First-principles data

calcite-type vanadium(III) borate, ferromagnetic configuration | PBE | volume per atom: 9.2 Å3/atom; vs experiment: VBO3 (R-3c): volume = 8.64 Å³/atom (diffraction)
Fe-Co-Pt-Ni compound Fe3CoPtNi (P4mm, no. 99), (001) biaxial strain, ε = -1% | SevenNet-l3i5 (machine-learned potential) | volume per atom: 11.7 Å3/atom
SrMgO2 (P4/mmm) | r²SCAN | volume per atom: 14.0 Å3/atom
vanadium(IV) selenide (Pa-3, no. 205), external pressure of 3 GPa | PBEsol | volume per atom: 18.6 Å3/atom
In3Cu5O4 (indium copper oxide) (Cm, no. 8) | PBEsol | volume per atom: 15.4 Å3/atom
GaAl3N4 (P-43m), +1% biaxial strain in the (001) plane | r²SCAN | volume per atom: 10.8 Å3/atom
TaWSi2 (tantalum tungsten silicide) (R-3m, no. 166) | PBEsol | volume per atom: 16.1 Å3/atom
zinc blende cadmium(II) selenide | PBEsol | volume per atom: 28.1 Å3/atom; vs experiment: CdSe (P63mc): volume = 28.05 Å³/atom (diffraction)
In2O3 (R3m) | r²SCAN+SOC | volume per atom: 13.4 Å3/atom; vs experiment: In2O3 (R-3c): volume = 12.61 Å³/atom (diffraction)
ordered InSe0.5S0.5 (P-3m1, no. 164) | PBE+D3 | volume per atom: 28.5 Å3/atom
HfSnS4 (hafnium tin sulfide) (Cmmm, no. 65) | PBEsol | volume per atom: 22.5 Å3/atom
ordered Ga0.5Al0.5N (Pmn21, no. 31), (100) biaxial strain, ε = -1.5% | PBEsol | volume per atom: 10.7 Å3/atom
Sr-Ca-Ni-Zn compound SrCaNi5Zn5 (Cmm2, no. 35), uniaxial strain ε = +1.5% along [100] | PBE | volume per atom: 16.1 Å3/atom
δ′-dititanium nitride, (001) biaxial strain, ε = +1.5% | PET-MAD-S 1.6 (machine-learned potential) | volume per atom: 12.8 Å3/atom; vs experiment: unstrained Ti2N (I41/amd): volume = 12.58 Å³/atom (diffraction)
Sn2GeSiO8 (Pmmm, no. 47) | PBE | volume per atom: 10.7 Å3/atom
HfSnO4 (Cmmm) | LDA | volume per atom: 12.0 Å3/atom